| formula | space group | case | experiment | functional | remark | result |
|---|---|---|---|---|---|---|
| cubic Ag1 Br1 | F-43m, No. 216 | - | - | DFT-r2SCAN | - | maximum energy harvesting figure of merit e31,f²/ε 3.7 GPa |
| BiRhRuO6 | Pc | no spin | - | r2SCAN+rVV10 | - | volumetric mass density 8.14 g/cm3; E_coh 4.69 eV/atom; DOS at the Fermi level 0.611 per eV per atom |
| Fe2SiO4 | C2/m | - | Fe2SiO4 (Pnma): volume = 10.94 Å³/atom (153 K, diffraction) | DFT-r2SCAN | - | atomic volume 9.5 Å^3/atom |
| monoclinic Co1 Ni2 Si3 V3(20-1) surface | P2_1/c, No. 14 | - | - | DFT-r2SCAN | - | electron work function 4.64 eV |
| monoclinic O2 Sb1 | C2, No. 5 | - | - | DFT-r2SCAN | - | magnetic moment per atom 0.00 μB per atom |
| triclinic Ba2 Lu1 O5 | P-1, No. 2 | - | - | DFT-r2SCAN | the magnetic order is undecided | magnetic moment per atom 0.00 μB per atom |
| tetragonal Al4 Fe1 Os2 Ru3 | P4/mmm, No. 123 | - | - | DFT-r2SCAN | - | magnetic moment per atom 0.00 μB per atom |
| orthorhombic LaFeO3 | Pnma, No. 62 | - | - | r2SCAN+U | - | maximum altermagnetic spin splitting 0.09 eV; average altermagnetic (AM) splitting of opposite-spin bands 0.012 eV; energy of the lowest non-altermagnetic order relative to the lowest altermagnetic order 33.1 meV per magnetic atom |
| tetragonal C1 Fe1 Y1 | P4_2/mmc, No. 131 | - | - | DFT-r2SCAN | - | shear modulus G 63 GPa; elastic modulus 160 GPa |
| hexagonal C1 Mn2 Tc1 | P6_3/mmc, No. 194 | - | - | DFT-r2SCAN | - | maximum magnetic moment on an individual atom 2.25 μB; magnetic polarization J 0.00 T; magnitude of the spin polarization at the Fermi level 0.00 %; magnetic energy difference ΔE = E_other − EFM (lowest-energy other order) -12.3 meV per magnetic atom |
| rhombohedral H2 Hf3 Mg2 N8 Ta2 | R-3m, No. 166 | - | - | DFT-r2SCAN | - | shear strain γ at the maximum of the stress–strain curve 4 %; ideal shear strength on the (001) plane along the a axis 1.3 GPa |
| orthorhombic Cu2 Ni1 Zr1 | Pmmn, No. 59 | - | - | DFT-r2SCAN | - | volumetric mass density 8.39 g/cm3; E_hull (compound itself excluded from the hull) 44 meV atom⁻¹; E_coh 4.77 eV/atom; DOS at the Fermi level 0.53 per eV per atom |